DFT results

## HfGe [P63/mmc], started as NiAs type
HSE12s results
calculated bandgap energy: 0.00 eV
measured: HfGe (Pnma): band gap 0 eV (metallic, no gap)

## ordered Ta<sub>3</sub>Mo<sub>0.5</sub>W<sub>1.5</sub> [Amm2, no. 38]
PBEsol results
K<sub>0</sub>: 244 GPa

## Ti2BiSb3 [Fmm2]
PBEsol results
atomic volume: 21.6 Å³ per atom

## Br<sub>6</sub>CrCu<sub>2</sub> [R-3, no. 148], constrained to the Cu<sub>2</sub>MoBr<sub>6</sub> lattice
PBEsol results
D(E) averaged from about 0.2 eV below to about 0.2 eV above E<sub>F</sub>: 1.342 states/eV per atom
spin polarisation near the Fermi level: 8.19 %
largest on-site spin moment: 3.272 μ_B

## Cd4SSe2Te [P-4m2]
PET-OMAD-S (machine-learned potential) results
K<sub>0</sub>: 50 GPa

## MgO<sub>5</sub>Zr<sub>2</sub> [Cmcm, no. 63]
PBEsol results
Voigt–Reuss–Hill shear modulus: 59.96 GPa
E<sub>Hill</sub>: 158.8 GPa
ν (Hill average): 0.324
longitudinal sound velocity v<sub>l</sub> (polycrystalline): 7.198 km s⁻¹
v<sub>t</sub> (polycrystal): 3.670 km s⁻¹

## Ga2NP [Pmc21], on the lattice of Al2NP
HSE06 results
calculated minimum vertical band gap: 1.296 eV

## Ca3MgO4 [Cmmm], -1.6% uniaxial strain along [001]
MACE-MPA-0+D3(BJ) (machine-learned potential) results
elastic strain energy: 2.012 meV atom⁻¹
uniaxial stress σ (positive in tension): -3.225 GPa

## Al<sub>3</sub>Cu<sub>3</sub>NbW [P4mm, no. 99]
PET-OMAD-S (machine-learned potential) results
lowest optical phonon frequency at Γ (imaginary shown as negative): 99.93 1/cm

## Au<sub>2</sub>Pd<sub>2</sub>SbSn [R3m, no. 160]
PBEsol results
E<sub>form</sub>: -0.14 eV per atom

## ordered Sn<sub>0.4</sub>Si<sub>0.1</sub>Ge<sub>0.5</sub> [Cm, no. 8]
SevenNet-0 (machine-learned potential) results
Voigt–Reuss–Hill shear modulus: 13.74 GPa
E<sub>Hill</sub>: 37.49 GPa
Γ-point frequency of the computational cell's topmost phonon branch: 322.3 1/cm
mixing energy relative to Sn<sub>2</sub>Si<sub>3</sub> and Sn<sub>2</sub>Ge<sub>3</sub> in the C2/m structure: -2.181 meV atom⁻¹
ν (Hill average): 0.364
Vickers hardness H<sub>V</sub> from an empirical formula: 2.075 GPa

## Sc6BiSbPS3 [C2]
r²SCAN results
atomic volume: 20.7 Å³ per atom

## wurtz-kesterite copper zinc silicon sulfide
HSE12s results
atomic volume: 18.5 Å³ per atom
measured: Cu2ZnSiS4 (Pmn21): volume 18.26 Å³/atom (296 K, diffraction)

## LiRuSbZr [F-43m, no. 216]
PBEsol results
E<sub>form</sub>: -0.65 eV per atom

## ordered GaP<sub>0.25</sub>As<sub>0.5</sub>Sb<sub>0.25</sub> [R3m, no. 160]
PBEsol results
remark: without LO-TO splitting
top zone-centre optical mode: 352 1/cm

## Hg<sub>2</sub>MgN<sub>4</sub>W [I-42m, no. 121]
PBEsol results
K<sub>0</sub>: 124 GPa

## PbTe<sub>4</sub>Zn<sub>3</sub> [P-43m, no. 215]
PBEsol results
atomic volume: 32.1 Å³ per atom

## ClN<sub>3</sub>Sn [P2<sub>1</sub>/m, no. 11]
PBEsol results
average electron effective mass: 0.65 m0

## GaOCl [P21/m]
PET-OMat-S+D3(BJ) (machine-learned potential) results
remark: without LO-TO splitting
top zone-centre optical mode: 647 1/cm

## ordered Mg<sub>0.75</sub>Hg<sub>0.25</sub>S<sub>0.5</sub>Se<sub>0.25</sub>Te<sub>0.25</sub> [Cm, no. 8]
PBEsol results
atomic volume: 26.5 Å³ per atom

## AlIrLa [P-62m, no. 189]
HSE06 results
D(E) averaged from about 0.2 eV below to about 0.2 eV above E<sub>F</sub>: 0.575 states/eV per atom

## BCo<sub>2</sub>In<sub>2</sub>La [P4/mmm, no. 123]
SOGGA results
atomic volume: 16.7 Å³ per atom

## Ti3AuN2 [P63/mmc]
r²SCAN results
ab-plane electron-phonon resistivity at 300 K: 40.39 μΩ·cm
phonon resistivity ρ<sub>ph</sub> parallel to c at T = 300 K: 47.41 μΩ·cm
electron-phonon coupling strength λ: 0.703
electron mean free path (EMFP) at 300 K: 2.909 nm

## COS [R3m], at 3 GPa
r²SCAN+D3(BJ) results
atomic volume: 16.8 Å³ per atom

## VZr2 [P6/mmm]
SOGGA results
K<sub>0</sub>: 112 GPa

## AgAl<sub>4</sub> [R-3m, no. 166], under uniaxial strain of -1% in the [11-20] direction
PBEsol results
D(E) averaged from about 0.2 eV below to about 0.2 eV above E<sub>F</sub>: 0.319 states/eV per atom
elastic strain energy: 0.439 meV atom⁻¹
uniaxial stress σ (positive in tension): -0.719 GPa

## VTiCN [P2/m]
HSE06 results
E<sub>form</sub>: -1.14 eV per atom

## CoCuNiSn<sub>2</sub> [P3m1, no. 156], +1% biaxial strain parallel to (11-20)
HISS results
atomic volume: 15.4 Å³ per atom

## TaAsO5 [P4/nmm], -3.6% uniaxial strain along [110]
LDA results
calculated minimum vertical band gap: 4.101 eV

## LaRu<sub>3</sub>Ta<sub>2</sub> [P4/mmm, no. 123]
r²SCAN results
cell length a: 3.158 Å
length of lattice vector c: 10.79 Å
mass density: 12.41 g/cm3
average nearest-neighbor distance ⟨d<sub>NN</sub>⟩: 2.733 Å

## CuGe<sub>2</sub>PtSr [I-4m2, no. 119]
HSE06 results
D(E) averaged from about 0.2 eV below to about 0.2 eV above E<sub>F</sub>: 0.381 states/eV per atom

## MgPb<sub>2</sub>SSe<sub>2</sub> [Imm2, no. 44]
r²SCAN+SOC results
remark: doubtful: it includes the strain energy of another functional's geometry
E<sub>form</sub>: -0.83 eV per atom